First-principles data

| Crystal | Symmetry | System | Theory | Remark | Result | experiment |
|---|---|---|---|---|---|---|
| pyrite-type MgO2 | - | Pd_{Mg} center, 1 in 16 | MACE-MPA-0 (machine-learned potential) | - | ΔE_sub 4.3 eV | - |
| Nb5Se4 | I4/m, No. 87 | Pt_{Nb} center (7-fold site), 1 in 15 | PET-OMat-S (machine-learned potential) | - | ΔE_sub 1.2 eV | - |
| AuSr4N2I | R-3m, No. 166 | Te_{I} center, 1 in 4 | GGA-PBEsol | doubtful: the moment doesn't fit the electron count, so bands are partly filled on this k-mesh | calculated maximum bandgap in the neighbourhood of the Fermi energy 0.441 eV; calculated gap between the highest occupied and lowest unoccupied levels 0.000 eV | - |
| ramsdellite TiO2 | Pnma, No. 62 | W_{Ti} center, 1 in 8 | B3LYP | doubtful: differences from other cells or methods may come from unequal k-meshes, smearings or other settings | maximum local spin moment 0.814 μ_B | - |
| Mg4NiCu2 | R-3m | - | r²SCAN | - | volume 17 Å³/atom | - |
| Mo5W4Ta(101) | P4/mmm, No. 123 | 12.4 Å film | GGA-PBEsol | - | workfunction 4.0 eV | - |
| WV9(010) | P2_1/m, No. 11 | 6.3 Å film | r²SCAN | - | nearest-neighbor distance averaged over all atoms 2.524 Å; distance between the top and bottom atomic planes of the slab 4.209 Å; minimum nearest-neighbour distance 2.501 Å | - |
| Ru2HfSi2 | I4/mmm, No. 139 | - | GGA-PBEsol | - | frequency of the lowest Γ-point optical mode (negative values denote imaginary frequencies) 82.76 cm^-1 | - |
| stannite CdCu2GeTe4 | - | Y_{Cd} center, 1 in 4 | TPSSh | doubtful | total spin magnetic moment of the cell 0.250 μ_B; maximum local spin moment 0.044 μ_B | - |
| In5AsSb4 | I-4 | (100) surface, 15.2 Å film | WC | - | calculated smallest valence-to-conduction band gap at the same k-point 0.657 eV | - |
| Co3Ru3WTi | P4mm, No. 99 | neutral Ti_{Co} center (next to 6 Co, 2 Ru, 2 Ti and 2 W), 32-atom cell, from the pure elements | r2SCAN+rVV10 | - | E_f -0.2 eV | - |
| Ag4TeO4S | P2_13, No. 198 | Au_{Ag} center (6-fold site), 1 in 16 | r²SCAN | - | a-axis lattice constant 8.744 Å; average distance from the dopant atom to the nearest neighboring atom 2.655 Å; change in average atomic volume 0.122 % | - |
| Al3MnSc3Si2 | P31m, No. 157 | Sn_{Si} center, 1 in 6 | r²SCAN | not the ground state | total spin magnetic moment of the cell 5.534 μ_B | - |
| SnCa2O4 | Pbam, No. 55 | Rh_{Ca} center, 1 in 8 | vdW-DF-cx | - | total spin magnetic moment of the cell 3 μ_B; maximum local spin moment 2.200 μ_B | - |
| MnGa2O4 | C2/m | (010) surface, 7.5 Å film | HISS | not the ground state | calculated bandgap energy 3.3 eV | - |
| BiCdSb(11-20) | P3m1, No. 156 | 12.8 Å film | HSE | - | electronic density of states near the Fermi level (within about 0.2 eV) 0.361 states/eV per atom | - |
| Y3ScTe8 | C2 | - | optPBE-vdW | doubtful: it includes the strain energy of another functional's geometry | enthalpy of formation -1.2 eV/atom | - |
| PtCaP | P-3m1, No. 164 | neutral Vac_{Pt} center, 54-atom cell | HSE | doubtful | electronic density of states near the Fermi level (within about 0.4 eV) 0.431 states/eV per atom | - |
| Ag2PO4 | Fddd, No. 70 | S_{P} center, 1 in 6 | AM05 | - | electronic density of states near the Fermi level (within about 0.4 eV) 0.339 states/eV per atom | - |
| Al6Au2Pd(100) | Immm, No. 71 | 6.3 Å film | LDA | doubtful: it includes the strain energy of another functional's geometry | E_surf 1.4 J m⁻² | - |
| MnBi2ZnO6 | R3, No. 146 | Hg_{Zn} center, 1 in 4 | r2SCAN+rVV10 | - | ΔE_sub 3.5 eV | - |
| MoTaS3Te | P2/m, No. 10 | two-dimensional (2D) nanosheet, 1 layer | rVV10 | - | electronic density of states near the Fermi level (within about 0.2 eV) 0.592 states/eV per atom | - |
| Ba2Rh | P-3m1 | - | r²SCAN | - | a-axis lattice constant 4.539 Å; lattice constant c 21.59 Å | - |
| PtTe | R-3m, No. 166 | - | r2SCAN+D3(BJ) | - | calculated bandgap energy 0.0 eV | band gap 0 eV (a metal, no gap) |
| CoCrGe | P6_3/mmc, No. 194 | Al_{Ge} center, 1 in 12 | rVV10 | - | electronic density of states near the Fermi level (within about 0.4 eV) 1.070 states/eV per atom; near-EF spin polarization 14.32 %; total spin magnetic moment of the cell 30.1 μ_B; maximum local spin moment 2.018 μ_B | - |
| ordered Sr0.5Ca0.5Ga | - | (010) surface slab, about 8 Å thick (on the ordered crystal's own axes), with Cd for the outermost Ca | HSE | - | calculated bandgap energy 0.0 eV | - |
| V2Ta2CN3 | P3m1, No. 156 | neutral C_{i} center, 32-atom cell | r²SCAN | - | maximum change in position of a host atom 1.439 Å | - |
| Hf2Sc7 | P-31m, No. 162 | - | HSE | - | enthalpy of formation 0.1 eV/atom | - |
| BaSrLaFeO6 | F-43m | - | WC | not the ground state | volume 14 Å³/atom | - |
| TaNb2MoS8 | P-6m2 | neutral S vacancy (site 4 of 4), 48-atom cell, from the pure elements | r2SCAN+rVV10 | - | E_f 3.0 eV | - |
| Ba4N2BrI | C2/m | - | HSE | doubtful | reciprocal of the direction-averaged inverse hole effective mass 1.582 m0 | - |
| GaZnPdRu | F-43m, No. 216 | neutral Ru_{Zn} center, 32-atom cell | SG4 | - | electronic density of states near the Fermi level (within about 0.4 eV) 0.492 states/eV per atom | - |